DFT results

crystal, symmetry, system, theory, theoretical VBM–CBM gap [eV], expt.
w-BN, P63mc, -1% uniaxial strain along [0001], GW (G0W0@LDA), 7.11, "unstrained BN (phase not stated): band gap = 6.4 eV (300 K, indirect)"
orthorhombic In3P2Sb, Imm2, +6.75% shear strain between [010] and [100], r2SCAN meta-GGA, 0.32, -
orthorhombic InBa2SbSe5, Cmc21, +0.75% uniaxial strain along [001], TPSS, 0.90, unstrained InBa2SbSe5 (Cmc21): band gap = 1.92 eV (powder)
rhombohedral ordered Cs0.75Rb1.25O, R3m, -, HSE06+D3(BJ), 1.53, -